compound  symmetry  case  method  remark  result  lab value
GeSb2Te4  I-4m2  -  PBE  -  volume per atom 32.4 A^3/atom  -
InB3N4  Imm2, #44  under 3 GPa pressure  rVV10  -  a-axis lattice constant 2.686 Å; cell length b 12.49 Å; lattice constant c 5.168 Å; density ρ 3.893 g cm⁻³; mean distance to the closest neighbouring atom 1.524 Å; average distance from the In site to its 3 nearest neighbors 1.902 Å  -
CoAl  P2/m, #10  -  r2SCAN  -  calculated electronic band gap 0.00 eV  CoAl (Pm-3m): band gap 0 eV (metallic, no gap)
BaSrMn2O6  P-6m2  +2.4% uniaxial strain along [1-100], other dimensions held  MACE-MPA-0 (machine-learned potential)  not the ground state  energy difference ΔE with respect to the unstrained lattice 3.658 meV atom⁻¹; uniaxial stress (tension positive) 3.412 GPa  -
ordered In0.25Ga0.75Se0.5S0.5  P3m1, #156  -  LDA  -  electron effective mass 0.11 m_e  -
Ag2TaSbO6  R-3  -  AM05  -  calculated electronic band gap 1.32 eV  -
PbCdTe2  R-3m, #166  under biaxial strain of +0.75% in the (0001) plane  PBEsol  doubtful  DOS within ~0.2 eV of EF 0.121 states/eV per atom  -
ordered W0.5Mo0.5O2  P-6m2, #187  -  PBE+D3(BJ)  -  lowest zone-centre optic mode frequency (negative when imaginary) 24.05 cm⁻¹  -
ordered Sn0.25Si0.25Ge0.5  P3m1, #156  under biaxial strain of +0.75% in the (0001) plane  PET-OMat-S (machine-learned potential)  -  energy difference ΔE with respect to the unstrained lattice 1.150 meV atom⁻¹; avg. in-plane stress (+ = tension) 0.951 GPa  -
MnFeNiO4  Imma, #74  -  PBE+U  -  total magnetic moment per atom 0.14 Bohr magnetons per atom  -
ordered In0.125Ga0.875Se  P3m1, #156  [1-100], [0001] shear strain component = +3.6%  r2SCAN+rVV10  -  electron effective mass 0.14 m_e  -
rutile GeO2  -  under biaxial strain of -1% in the (001) plane  CHGNet 0.3.0 (machine-learned potential)  -  volume per atom 9.6 A^3/atom  unstrained GeO2 (P42/mnm): volume 9.20 Å³/atom (diffraction)
Ag3Al5  P4/mmm, #123  under biaxial strain of +3% in the (001) plane  r2SCAN  -  DOS within ~0.2 eV of EF 0.331 states/eV per atom; energy difference ΔE with respect to the unstrained lattice 16.49 meV atom⁻¹; avg. in-plane stress (+ = tension) 4.820 GPa  -
Co2FeAl  Cmmm, #65  Cmmm atomic arrangement with 50% mixed pairs  PBEsol  -  volume per atom 11.2 A^3/atom  -
Ca3ZnCrO6  R-3c  -  PBE+U  -  a-axis lattice constant 9.252 Å; lattice constant c 10.71 Å  -
MgCdZnO3  P3m1, #156  -  r2SCAN  -  volume per atom 10.7 A^3/atom  -